C6H6CuN8O4 (P21/c): calculated and measured properties

Volume: lab: 10.44 Å³/atom (293 K, diffraction) | calculated: r2SCAN+rVV10 9.85 Å³/atom